DFT results

When MnCoO4 (C2/m) is calculated with r2SCAN+D3(BJ), the average interlayer spacing is 4.465 Å.

When YbBi₂O₄I (P4/mmm) is calculated with LAK, the mean density of states in a window of roughly ±0.4 eV centred on EF is 0.554 states/eV per atom.

When the (001) surface of AgAs2 (P21/c) (11.5 Å film) is calculated with DFT-PBEsol (remark: doubtful), the WF is 4.96 eV.

We ran SG4 on substitutional arsenic on the tellurium site (AsTe) (6-fold site) in Y₃In₃ZrTe₈ (R3̄m) (dopant: As, 6.25%) and found that its computed highest occupied to lowest unoccupied eigenvalue gap is 0.000 eV.

We ran DFT-PBEsol on a neutral nickel antisite on the platinum site (NiPt) in CoPtNi₂ (I4̄m2) (32-atom supercell, referenced to the pure elements) and found that its E_f is 0.40 eV.

We ran SevenNet-l3i5 (machine-learned potential) on the (010) surface plane of Cu₂O₃ (Fdd2) (5.9 Å thick) and found that its surface energy is 0.89 J/m^2.

When substitutional tellurium on the selenium site (TeSe) in a sheet of Ta₂BSe₂ (substituted fraction x = 1/14) is calculated with hybrid DFT (HSE06), the mean density of states in a window of roughly ±0.4 eV centred on EF is 0.270 states/eV per atom.

We ran HSE03 on NaAuPbTe₂ (P1̄) and found that its computed maximum gap around the Fermi energy is 1.387 eV and its computed highest occupied to lowest unoccupied eigenvalue gap is 1.387 eV.

When FeCuO (P4/nmm) is calculated with DFT-PBEsol (remark: not the ground state), the average volume per atom is 10.2 Å3/atom.

When Sr₂AuN (R3m) is calculated with DFT-PBEsol, the average volume per atom is 23.2 Å3/atom. Experiment gives Sr2AuN (Cmcm) a volume of 23.61 Å³/atom (diffraction).

We ran DFT-PBEsol on Ba2DyNbO6 (Fm-3m) and found that its lattice parameter along the a axis is 8.413 Å. As measured, it has a = 8.453 Å.

When the (110) surface of CoNiCuAl3 (P4mm) (8.1 Å film) is calculated with SOGGA (remark: doubtful: it includes the strain energy of another functional's geometry), the surface energy is 1.93 J/m^2.

When the (110) surface plane of MgZrZn₂ (P4/mmm) (4.4 Å thick) is calculated with DFT (r2SCAN), the surface energy is 1.23 J/m^2.

We ran hybrid DFT (HSE06) on the (001) surface plane of CoPt₂ (I4₁/amd) (5.7 Å thick) and found that its WF is 5.06 eV.

When the (010) surface plane of HgZnSeTe (Pmn2₁) (8.7 Å thick) is calculated with N12-SX (remark: doubtful: this k-mesh is coarse for a metal), the valence band maximum below the vacuum level is 5.20 eV.

When the (100) surface plane of GdTe₂ (P4/nmm) (4.4 Å thick) is calculated with DFT (r2SCAN), the largest local spin magnetic moment μ_spin is 6.794 μ_B.

We ran DFT-PBEsol on neutral oxygen at an interstitial site (Oᵢ) in Ca₄MgSe₅ (R3̄m) (30-atom supercell, referenced to the pure elements) and found that its E_f is -1.26 eV.

When a neutral gold antisite on the palladium site (AuPd) (site 5 of 5) in Pd₁₂Au₃Sb (P4/mmm) (calculated in a cell of 32 atoms) is calculated with DFT (r2SCAN), the mean density of states in a window of roughly ±0.4 eV centred on EF is 0.957 states/eV per atom.

We ran r2SCAN+SOC on substitutional antimony on the arsenic site (SbAs) in Sr₅BiAs₂ (Fmmm) (substituted fraction x = 1/8) (remark: doubtful: it includes the strain energy of another functional's geometry) and found that its substitutional energy is 0.49 eV.

We ran HSE03 on Fe₃As (P6₃/mmc) and found that its mean density of states in a window of roughly ±0.2 eV centred on EF is 0.269 states/eV per atom, its spin polarization P close to the Fermi level is -22.97 % and its largest local spin magnetic moment μ_spin is 2.876 μ_B.

When substitutional bismuth on the niobium site (BiNb) in Rb₂NbCl₆ (Fm3̄m) (substituted fraction x = 1/4) is calculated with DFT (r2SCAN), the lattice parameter along the a axis is 10.20 Å, the ⟨dNN⟩ (dopant site, 6-fold coordination) is 2.698 Å and the relative variation of the volume per atom is 3.842 %.

We ran DFT (LDA) on Pb₃CdS₂Se₂ (R3̄m) and found that its hole conductivity effective mass (directional harmonic mean) is 0.307 m₀.

When substitutional aluminum on the tin site (AlSn) in HgSnBi₂ (Fm3̄m) (substituted fraction x = 1/8) is calculated with optPBE-vdW, the mean density of states in a window of roughly ±0.4 eV centred on EF is 0.620 states/eV per atom.

When a sheet of ZrS3 (P21/m) (1 layer) is calculated with DFT-PBEsol, the computed direct band gap is 1.032 eV. When bulk ZrS3 (ZrSe3 type, P21/m) is measured, the smallest direct gap is 2.57 eV (single crystal, E perpendicular to b, optical absorption).

When substitutional zinc on the copper site (ZnCu) in La₃Cu₄Al₄ (I4̄2m) (substituted fraction x = 1/12) is calculated with DFT (LDA) (remark: doubtful: it includes the strain energy of another functional's geometry), the substitutional energy is -0.14 eV.

When substitutional indium on the lead site (InPb) (site 1 of 2) in NaIrPb₂O₆ (R3) (substituted fraction x = 1/6) is calculated with DFT (r2SCAN), the substitutional energy is -1.14 eV.

We ran PET-OMat-S (machine-learned potential) on YSc₃Sb₃Te (Amm2) and found that its speed of sound (shear waves, polycrystal) is 2.423 km s⁻¹ and its Debye temperature derived from elastic moduli is 269.0 K.

We ran DFT-PBEsol on substitutional aluminum on the tin site (AlSn) in Zr₃SnN (Cmcm) (substituted fraction x = 1/6) and found that its substitutional energy is 0.40 eV.

When a neutral Se-on-S antisite in Pb3CdSSe3 (P1) (32-atom cell) is calculated with DFT-PBEsol, the computed maximum gap around the Fermi energy is 0.562 eV and the computed highest occupied to lowest unoccupied eigenvalue gap is 0.562 eV.

When substitutional vanadium on the scandium site in Sc₂TiSnN (P4/mmm) (substituted fraction x = 1/12) is calculated with DFT (r2SCAN), the lattice parameter along the a axis is 4.486 Å, the c-axis lattice parameter is 4.120 Å, the ⟨dNN⟩ (dopant site, 2-fold coordination) is 2.224 Å and the relative variation of the volume per atom is -0.304 %.

We ran SG4 on substitutional tellurium on the antimony site (TeSb) (site 1 of 7) in In₇GaAsSb₇ (Cm) (substituted fraction x = 1/21) (remark: doubtful: it includes the strain energy of another functional's geometry) and found that its substitutional energy is -0.14 eV.

We ran DFT (r2SCAN) on a neutral tin vacancy (VSn) in Nb₂CuSn (P4/mmm) (32-atom supercell, referenced to the pure elements) and found that its E_f is 3.36 eV.